Calculated properties

Q: What does Meep, on r²SCAN+rVV10 give for PrCu2Sn2 (I4/mmm, No. 139)?
A: The wire-grid polarizer extinction ratio at 248 nm is 27.8 dB and the transmission of the wire grid at 248 nm is 49 %.

Task: estimate the DFT (r2SCAN) result for CaCo2Si3 (Cmcm, No. 63).
Answer: density ρ 4.73 g/cc, formation energy with respect to competing phases 9 meV atom⁻¹, cohesive energy per atom 4.76 eV/atom and density of states at the Fermi level 0.31 per eV per atom

Q: What does DFT-PBEsol give for Pr2SbO2 (I4/mmm)?
A: The bulk modulus is 70 GPa.

Q: What does r²SCAN+rVV10 give for In2SnTe (I-42d)?
A: The formation enthalpy is -0.20 eV/atom.

Task: estimate the DFT-PBEsol result for Ga2AlN3 (Cmc21, No. 36) (temperature: 300, grain: 20).
Answer: κ_L in the highest-conductivity direction (BTE, PBEsol, 300 K) 116.60 W/m-K, average κ_L at 300 K without isotope scattering (PBEsol, phonon BTE) 118.64 W/m-K, relative contribution of four-phonon processes to the scattering of heat-carrying modes at 300 K, from the Boltzmann transport equation with the PBEsol functional 3.1 %, MFP above which phonons contribute half of κ_L at 300 K from the Boltzmann transport equation with PBEsol 607.2 nm, a-axis lattice thermal conductivity at 300 K (BTE, PBEsol) 105.48 W/m-K and κ_L along b at 300 K (BTE, PBEsol) 113.17 W/m-K

In experiments on RuAl (Pm-3m), the formation enthalpy is -124 kJ/mol, or -0.643 eV per atom (give or take 0.017, by direct synthesis calorimetry).
Q: What does DFT (r2SCAN) give for B2 RuAl?
A: The formation enthalpy is -0.71 eV/atom.

Q: What does r²SCAN+rVV10 give for La4Bi3Se (P2/c)?
A: The formation enthalpy is -1.53 eV/atom.

Q: What does hybrid DFT (HSE06) give for AlSnO3 (P-31m, No. 162)?
A: The computed direct band gap is 3.47 eV.

Q: What does DFT (r2SCAN) give for Th2CI3 (C2/m, No. 12)?
A: The bulk modulus is 16 GPa.

Q: What does HSE06 with spin-orbit coupling where it matters, at 300 K give for ilmenite MgSnO3?
A: The density of states effective mass for electrons m_de with the HSE06 hybrid functional is 0.32 m₀.

Task: estimate the HSE06, on the structure from r²SCAN result for Mg2MnSnO6 (R3, No. 146).
Answer: electronic contribution to the dielectric constant 4.21

Task: estimate the DFT (r2SCAN) result for In5S5Cl (P21/m, No. 11).
Answer: formation enthalpy -0.79 eV/atom

Task: estimate the Boltzmann equation in r²SCAN+rVV10 result for Tl2Cu2ZrTe4 (C222, No. 21).
Answer: coherence fraction κ_C/(κ_P + κ_C) at 300 K from r2SCAN BTE calculations 25.39 %, κ_ph anisotropy ratio (max/min, 300 K, r2SCAN-BTE) 1.90, lattice thermal conductivity along the least conductive direction at 300 K (BTE, r2SCAN) 0.20 W/m-K, average phonon broadening relative to mode frequency at 300 K from the BTE with the r2SCAN functional 6.36 % and isotropic average of the lattice thermal conductivity tensor at 300 K (Boltzmann transport, r2SCAN meta-GGA) 0.31 W/m-K

Q: What does DFT (r2SCAN) give for ZrCu4Al2 (I4/mmm)?
A: The volume is 13.8 A^3/atom.

Q: What does HSE06+D3 give for CdZnSn2Sb4 (I-4, No. 82)?
A: The volume is 31.6 A^3/atom.

Task: estimate the DFT (r2SCAN) result for the (011) surface of InVO4 (Cmcm).
Answer: ionisation energy 7.91 eV

Experimentally, Zn5In2S8 (P3m1) has a band gap of 2.88 eV (powder, diffuse reflectance).
Task: estimate the hybrid DFT (HSE06) result for Zn5In2S8 (P2, No. 3).
Answer: computed direct band gap 2.67 eV and computed E_gap with SO coupling 2.66 eV

Q: What does DFT-PBEsol give for Ca4Cu3Ga (Pmm2, No. 25)?
A: The density ρ is 3.71 g/cc, the formation energy with respect to competing phases is 28 meV atom⁻¹ and the density of states at the Fermi level is 0.66 per eV per atom.

Task: estimate the Boltzmann equation in r²SCAN+rVV10 result for CdBeSe2 (Pna21, No. 33).
Answer: coherence fraction κ_C/(κ_P + κ_C) at 300 K from r2SCAN BTE calculations 1.79 %, κ_ph anisotropy ratio (max/min, 300 K, r2SCAN-BTE) 1.19, lattice thermal conductivity along the least conductive direction at 300 K (BTE, r2SCAN) 5.97 W/m-K, average phonon broadening relative to mode frequency at 300 K from the BTE with the r2SCAN functional 0.90 % and isotropic average of the lattice thermal conductivity tensor at 300 K (Boltzmann transport, r2SCAN meta-GGA) 6.55 W/m-K

Task: estimate the DFT (r2SCAN) result for Y3Rh7P4 (C2/m, No. 12).
Answer: maximum zone-center phonon frequency without the nonanalytic correction 365 cm⁻¹, wavenumber of the softest optical phonon 75 cm⁻¹ and in-phase vibration frequency of Y and its periodic replicas 162.2 cm⁻¹

Q: What does r²SCAN with the gap of HSE06, with independent particles give for Li3AlMo2O6(AsO4)2 (P-1, No. 2)?
A: The film extinction coefficient at 532 nm is 0.00 and the optical constant n of the film at a wavelength of 532 nm is 2.03.

Q: What does Boltzmann equation in r²SCAN, with Pt's mass set to 24.3 give for MgZnPtO4 (P4122) (temperature: 300, grain: 20, mass of: Pt, mass: 24.3)?
A: The average lattice thermal conductivity at 300 K for a grain size of 20 nm (BTE, r2SCAN, atomic mass of one element modified) is 4.60 W/m-K.

Task: estimate the DFT (r2SCAN) result for La4Cu3O4S4 (I-42m, No. 121).
Answer: r2SCAN resistivity of a square wire of width 8 nm at 300 K, including any spin-orbit correction 105.8 uOhm cm, Drude relaxation time at 300 K (r2SCAN, with any spin-orbit correction) 18.6 fs, phonon-limited resistivity at 77 K from the Ziman formula (r2SCAN, including any spin-orbit correction) 16.34 uOhm cm, Drude plasma frequency from r2SCAN, SOC-corrected where applicable 1.59 eV, phonon-limited (1/ρ)(dρ/dT) at T = 300 K 0.367 % per K and ρ_max/ρ_min over directions (r2SCAN, SOC-corrected where applicable) 4.64

Task: estimate the DFT (r2SCAN) result for YBC (C2/m, No. 12).
Answer: volume 14.2 A^3/atom

Task: estimate the r²SCAN+U result for Cu4Mo5O17 (P-1, No. 2).
Answer: static dielectric constant 14.6

Task: estimate the DFT (r2SCAN) result for the (001) face of Li2Ti3O7 (P21/m, No. 11).
Answer: ionisation energy 7.31 eV

Task: estimate the DFT (r2SCAN) result for Cu2MgSiTeSe3 (Cm, No. 8).
Answer: lattice thermal conductivity κ_a at 300 K from r2SCAN BTE calculations 4.21 W/m-K, b-axis κ_l at T = 300 K obtained by solving the BTE with the r²SCAN functional 4.72 W/m-K, κ_L,c(300 K) from DFT (r2SCAN) + phonon BTE 4.08 W/m-K, mean free path above which phonons carry half of the heat at 300 K (Boltzmann transport, r²SCAN) 142.6 nm, r2SCAN-BTE orientationally averaged lattice thermal conductivity at 300 K in the isotopically pure limit 4.39 W/m-K and Γ_4ph/Γ_total of heat-carrying phonons (r2SCAN, 300 K) 14.5 %

Q: What does DFT (r2SCAN) give for the (101) face of Ag2GeS3 (Cc, No. 9)?
A: The surface energy per unit area is 0.35 J/m^2.

Task: estimate the r²SCAN+rVV10 result for K2Nb3Cl9 (C2/m, No. 12).
Answer: formation enthalpy -1.83 eV/atom

As measured, AgCrSe2 (R3m) has a longitudinal speed of sound of 3.651 km/s (295 K, ultrasonic pulse-echo), a transverse speed of sound of 1.78 km/s (at room temperature, by the ultrasonic pulse-echo method) and a Debye temperature of 172 K (polycrystal, from elastic constants, from pulse-echo speeds of sound at room temperature).
Task: estimate the r²SCAN, from the elastic constants result for AgCrSe2 (R3m, No. 160).
Answer: polycrystalline longitudinal sound velocity 4.11 km/s, v_t (polycrystal) 2.03 km/s and Debye temperature θ_D calculated from elastic constants 244 K

Q: What does DFT-PBEsol give for Sc6CP2 (P21/c, No. 14)?
A: The volume is 17.9 A^3/atom.

Experiment gives KErTe2 (R-3m) a volume of 34.06 Å³/atom (diffraction).
Task: estimate the DFT (r2SCAN) result for KErTe2 (R-3m).
Answer: volume 35.0 A^3/atom